DFT results

With DFT (r2SCAN), we obtain for Li$_4$V$_2$F$_9$ (P$\bar{3}$c1, trigonal) (remark: without scattering by spins) a lattice thermal conductivity along a at 300 K by the Boltzmann equation in r2SCAN of 2.65 W/(m K), a lattice thermal conductivity along b at 300 K by the Boltzmann equation in r2SCAN of 2.65 W/(m K), a lattice thermal conductivity along c at 300 K by the Boltzmann equation in r2SCAN of 2.92 W/(m K), a mean lattice thermal conductivity with one isotope of each element at 300 K by the Boltzmann equation in r2SCAN of 2.77 W/(m K) and a lattice thermal conductivity in its best direction at 300 K by the Boltzmann equation in r2SCAN of 2.92 W/(m K).
With r2SCAN+rVV10, we obtain for ScGaTe$_3$ (Cmc2$_1$, orthorhombic) a lattice thermal conductivity along a at 300 K by the Boltzmann equation in r2SCAN of 5.70 W/(m K), a lattice thermal conductivity along b at 300 K by the Boltzmann equation in r2SCAN of 0.75 W/(m K), a lattice thermal conductivity along c at 300 K by the Boltzmann equation in r2SCAN of 3.56 W/(m K), a free path beyond which half of the heat is carried at 300 K by the Boltzmann equation in r2SCAN of 53.9 nm, a mean lattice thermal conductivity with one isotope of each element at 300 K by the Boltzmann equation in r2SCAN of 3.39 W/(m K) and a share of the heat-carrying phonons' scattering that is by four-phonon collisions at 300 K by the Boltzmann equation in r2SCAN of 8.5 %.
Calculations on Aurivillius-phase strontium bismuth tantalate (Cmc2$_1$, orthorhombic) with DFT (r2SCAN) yield a lattice thermal conductivity along a at 300 K by the Boltzmann equation in r2SCAN of 0.86 W/(m K), a lattice thermal conductivity along b at 300 K by the Boltzmann equation in r2SCAN of 2.06 W/(m K), a lattice thermal conductivity along c at 300 K by the Boltzmann equation in r2SCAN of 2.08 W/(m K), a free path beyond which half of the heat is carried at 300 K by the Boltzmann equation in r2SCAN of 1.5 nm, a mean lattice thermal conductivity with one isotope of each element at 300 K by the Boltzmann equation in r2SCAN of 1.67 W/(m K) and a share of the heat-carrying phonons' scattering that is by four-phonon collisions at 300 K by the Boltzmann equation in r2SCAN of 14.0 %.
Calculations on ZnBe$_3$Te$_4$ (P$\bar{4}$3m, cubic) with DFT (r2SCAN) yield a lattice thermal conductivity along a at 300 K by the Boltzmann equation in r2SCAN of 24.18 W/(m K), a lattice thermal conductivity along b at 300 K by the Boltzmann equation in r2SCAN of 24.18 W/(m K), a lattice thermal conductivity along c at 300 K by the Boltzmann equation in r2SCAN of 24.18 W/(m K), a free path beyond which half of the heat is carried at 300 K by the Boltzmann equation in r2SCAN of 140.9 nm, a mean lattice thermal conductivity with one isotope of each element at 300 K by the Boltzmann equation in r2SCAN of 27.29 W/(m K) and a share of the heat-carrying phonons' scattering that is by four-phonon collisions in r2SCAN at 300 K of 8.3 %.
Calculations on CsNdCdTe$_3$ (Cmcm, orthorhombic) with DFT (r2SCAN) yield a lattice thermal conductivity along a at 300 K by the Boltzmann equation in r2SCAN of 1.08 W/(m K), a lattice thermal conductivity along b at 300 K by the Boltzmann equation in r2SCAN of 0.28 W/(m K), a lattice thermal conductivity along c at 300 K by the Boltzmann equation in r2SCAN of 0.65 W/(m K), a free path beyond which half of the heat is carried at 300 K by the Boltzmann equation in r2SCAN of 9.6 nm, a mean lattice thermal conductivity with one isotope of each element at 300 K by the Boltzmann equation in r2SCAN of 0.67 W/(m K) and a share of the heat-carrying phonons' scattering that is by four-phonon collisions at 300 K by the Boltzmann equation in r2SCAN of 16.8 %.
With r2SCAN+rVV10, we obtain for GeS$_2$ (germanium disulfide) (P4$_2$/nmc, tetragonal) a lattice thermal conductivity along a at 300 K by the Boltzmann equation in r2SCAN of 37.86 W/(m K), a lattice thermal conductivity along b at 300 K by the Boltzmann equation in r2SCAN of 37.86 W/(m K), a lattice thermal conductivity along c at 300 K by the Boltzmann equation in r2SCAN of 1.28 W/(m K), a free path beyond which half of the heat is carried at 300 K by the Boltzmann equation in r2SCAN of 53.9 nm, a mean lattice thermal conductivity with one isotope of each element at 300 K by the Boltzmann equation in r2SCAN of 27.14 W/(m K) and a share of the heat-carrying phonons' scattering that is by four-phonon collisions at 300 K by the Boltzmann equation in r2SCAN of 8.6 %.
Experimentally, TlBiSe2 (R-3m) has a thermal conductivity of 1.1 W/(m K) (300 K, less the electrons' part). With r2SCAN+rVV10, we obtain for TlBiSe$_2$ (thallium bismuth selenide) (R$\bar{3}$m, rhombohedral) a lattice thermal conductivity along a at 300 K by the Boltzmann equation in r2SCAN of 1.18 W/(m K), a lattice thermal conductivity along b at 300 K by the Boltzmann equation in r2SCAN of 1.18 W/(m K), a lattice thermal conductivity along c at 300 K by the Boltzmann equation in r2SCAN of 0.93 W/(m K), a free path beyond which half of the heat is carried at 300 K by the Boltzmann equation in r2SCAN of 9.9 nm, a mean lattice thermal conductivity with one isotope of each element at 300 K by the Boltzmann equation in r2SCAN of 1.10 W/(m K) and a share of the heat-carrying phonons' scattering that is by four-phonon collisions at 300 K by the Boltzmann equation in r2SCAN of 14.4 %.
Calculations on Sn$_4$TeSe$_3$ (Pm, monoclinic) with r2SCAN+rVV10 yield a lattice thermal conductivity along a at 300 K by the Boltzmann equation in r2SCAN of 1.01 W/(m K), a lattice thermal conductivity along b at 300 K by the Boltzmann equation in r2SCAN of 2.23 W/(m K), a lattice thermal conductivity along c at 300 K by the Boltzmann equation in r2SCAN of 0.58 W/(m K), a free path beyond which half of the heat is carried at 300 K by the Boltzmann equation in r2SCAN of 12.0 nm, a mean lattice thermal conductivity with one isotope of each element at 300 K by the Boltzmann equation in r2SCAN of 1.30 W/(m K) and a share of the heat-carrying phonons' scattering that is by four-phonon collisions at 300 K by the Boltzmann equation in r2SCAN of 14.8 %.
Experiment gives BaTi2O5 (C2) a thermal conductivity of 0.0302 W/(cm K) (328.3 K). Calculations on BaTi$_2$O$_5$ (barium dititanate) (C2, monoclinic) with DFT (r2SCAN) yield a lattice thermal conductivity along a at 300 K by the Boltzmann equation in r2SCAN of 2.71 W/(m K), a lattice thermal conductivity along b at 300 K by the Boltzmann equation in r2SCAN of 3.09 W/(m K), a lattice thermal conductivity along c at 300 K by the Boltzmann equation in r2SCAN of 2.46 W/(m K), a free path beyond which half of the heat is carried at 300 K by the Boltzmann equation in r2SCAN of 30.7 nm, a mean lattice thermal conductivity with one isotope of each element at 300 K by the Boltzmann equation in r2SCAN of 2.73 W/(m K) and a share of the heat-carrying phonons' scattering that is by four-phonon collisions at 300 K by the Boltzmann equation in r2SCAN of 10.3 %.
Calculations on MgAs$_2$ (I4$_1$22, tetragonal) with DFT (r2SCAN) yield a lattice thermal conductivity along a at 300 K by the Boltzmann equation in r2SCAN of 6.24 W/(m K), a lattice thermal conductivity along b at 300 K by the Boltzmann equation in r2SCAN of 6.24 W/(m K), a lattice thermal conductivity along c at 300 K by the Boltzmann equation in r2SCAN of 9.18 W/(m K), a free path beyond which half of the heat is carried at 300 K by the Boltzmann equation in r2SCAN of 68.0 nm, a mean lattice thermal conductivity with one isotope of each element at 300 K by the Boltzmann equation in r2SCAN of 7.29 W/(m K) and a share of the heat-carrying phonons' scattering that is by four-phonon collisions at 300 K by the Boltzmann equation in r2SCAN of 8.0 %.
Calculations on CaRuO$_4$ (P$\bar{1}$, triclinic) with DFT (r2SCAN) (remark: without scattering by spins) yield a lattice thermal conductivity along a at 300 K by the Boltzmann equation in r2SCAN of 3.28 W/(m K), a lattice thermal conductivity along b at 300 K by the Boltzmann equation in r2SCAN of 2.92 W/(m K), a lattice thermal conductivity along c at 300 K by the Boltzmann equation in r2SCAN of 3.50 W/(m K), a mean lattice thermal conductivity with one isotope of each element at 300 K by the Boltzmann equation in r2SCAN of 3.05 W/(m K) and a lattice thermal conductivity in its best direction at 300 K by the Boltzmann equation in r2SCAN of 3.96 W/(m K).
Calculations on Ca$_4$TeSe$_3$ (R3m, rhombohedral) with r2SCAN+rVV10 yield a lattice thermal conductivity along a at 300 K by the Boltzmann equation in r2SCAN of 2.85 W/(m K), a lattice thermal conductivity along b at 300 K by the Boltzmann equation in r2SCAN of 2.85 W/(m K), a lattice thermal conductivity along c at 300 K by the Boltzmann equation in r2SCAN of 1.23 W/(m K), a free path beyond which half of the heat is carried at 300 K by the Boltzmann equation in r2SCAN of 10.9 nm, a mean lattice thermal conductivity with one isotope of each element at 300 K by the Boltzmann equation in r2SCAN of 2.34 W/(m K) and a share of the heat-carrying phonons' scattering that is by four-phonon collisions at 300 K by the Boltzmann equation in r2SCAN of 12.4 %.